With DD-r2SCANH, we obtain for the N_{O} defect in Sr2OBr2 (space group Ibam, no. 72) (1 in 6) (remark: doubtful) a calculated maximum gap around the Fermi energy of 4.008 eV. With PBE0, we obtain for the Hg_{Zn} defect (site 2 of 2) in Ta2Zn3O8 (space group C2/c, no. 15) (1 in 6) a calculated maximum gap around the Fermi energy of 5.306 eV and a calculated electronic gap between occupied and empty levels of 5.306 eV. When undoped Ta2Zn3O8 (C2/c) is measured, the band gap is 4.5 eV (powder, UV-Vis diffuse reflectance). Calculations on the neutral V_{Te} defect (site 5 of 7) in Ge2Sb4STe7 (space group Cm, no. 8) (42-atom cell) with HSE yield a calculated maximum gap around the Fermi energy of 0.325 eV and a calculated electronic gap between occupied and empty levels of 0.325 eV. Calculations on the In_{Pb} defect in zero-dimensional perovskite PbCs4Br6 (space group R-3c, no. 167) (1 in 4) with HSE yield a calculated maximum gap around the Fermi energy of 2.028 eV, a calculated electronic gap between occupied and empty levels of 0.981 eV, a net spin magnetization integrated over the cell of 1 μB and a largest atomic spin magnetic moment of 0.396 μB. As measured, undoped PbCs4Br6 (R-3c) has an optical gap of 3.6 eV (powder, 295 K, diffuse reflectance). Calculations on a neutral Co vacancy in MgCoCrS4 (space group Imma) (28-atom cell) with MN15 (remark: doubtful) yield a calculated maximum gap around the Fermi energy of 0.578 eV and a calculated electronic gap between occupied and empty levels of 0.578 eV. With DD-RSH-CAM, we obtain for the Cs_{Rb} defect (4-fold site) in PdRb2O2 (space group Cmc2_1, no. 36) (1 in 12) a calculated maximum gap around the Fermi energy of 4.907 eV and a calculated electronic gap between occupied and empty levels of 4.907 eV. With GGA-PBEsol, we obtain for the neutral V_{Ga} defect (next to 3 N and 1 P) in Al2Ga4N3P3 (space group R3, no. 146) (24-atom cell) a calculated maximum gap around the Fermi energy of 0.220 eV and a calculated electronic gap between occupied and empty levels of 0.000 eV. Calculations on the neutral V_{F} defect (5-fold site) in CrRb2F5 (space group P4/mmm, no. 123) (32-atom cell) with HSE yield a calculated maximum gap around the Fermi energy of 2.587 eV, a calculated electronic gap between occupied and empty levels of 2.587 eV, a net spin magnetization integrated over the cell of 1 μB and a largest atomic spin magnetic moment of 3.142 μB. With WC, we obtain for the Ga_{Al} defect (site 2 of 2) in Al2ZnSeTe3 (space group P1, no. 1) (25% Ga) a calculated maximum gap around the Fermi energy of 1.076 eV and a calculated electronic gap between occupied and empty levels of 1.076 eV. Calculations on zinc-blende BeSe (space group F-43m) with HSE yield a calculated maximum gap around the Fermi energy of 3.587 eV and a calculated electronic gap between occupied and empty levels of 3.587 eV. Experimentally, it has a band gap of 4.3 eV (adamantine, 300 K). Calculations on Mn substituting for Te in α-TeO2 (space group P41212) (1 in 16) with HSE yield a calculated maximum gap around the Fermi energy of 2.540 eV, a calculated electronic gap between occupied and empty levels of 2.540 eV, a net spin magnetization integrated over the cell of 3 μB and a largest atomic spin magnetic moment of 2.857 μB. Experiment gives TeO2 (P41212) an optical gap of 3.69 eV (from a Tauc plot for an indirect gap, at room temperature, by diffuse reflectance, on a powder). Calculations on the neutral V_{S} defect (site 4 of 4) in ReMo2NbS8 (space group Imm2, no. 44) (24-atom cell) with HSE06+D3(BJ) yield a calculated maximum gap around the Fermi energy of 0.811 eV and a calculated electronic gap between occupied and empty levels of 0.811 eV.